Simulation summary

Mn6Zn2CN (space group P4/mmm), (100) surface / DFT (r2SCAN) / γ_surf: 1.41 J/m^2
silver iron sulfide (space group I-42d) / DFT (r2SCAN) / atomic volume: 20.8 Å^3/atom [experiment: volume = 20.62 Å³/atom (diffraction)]
Ta3AlC2 MAX phase / DFT (r2SCAN) / atomic volume: 13.2 Å^3/atom [experiment: volume = 13.32 Å³/atom (293 K, diffraction)]
Hf2TiO6 (space group Pbcn) / DD-RSH-CAM with spin-orbit coupling / computed smallest vertical gap relative to the band gap E_g, both from DD-RSH-CAM: 0.03 eV
I-Cu2MoS4 (space group I-42m), W on Cu's site / the study of a defect in HSE06 (with r2SCAN+rVV10's lattice and size correction) / HSE06 donor ionization energy: 1.09 eV / deepest defect level from the nearest band edge (HSE06): 0.90 eV
Ba3Bi2MgO9 (space group P-3m1) / r2SCAN+rVV10 / elastic shear modulus: 79 GPa / Young's modulus: 194 GPa
arsenic monosulfide (space group Pbcn), C in an interstitial position (C_{i}) / r2SCAN+rVV10, against HSE06's band edges / E_A − E_V: 0.71 eV / depth ΔE of the deepest defect level from the closer of E_c and E_v: 0.49 eV
Be16OTe8S7 (space group I-4) / r2SCANh / atomic volume: 17.4 Å^3/atom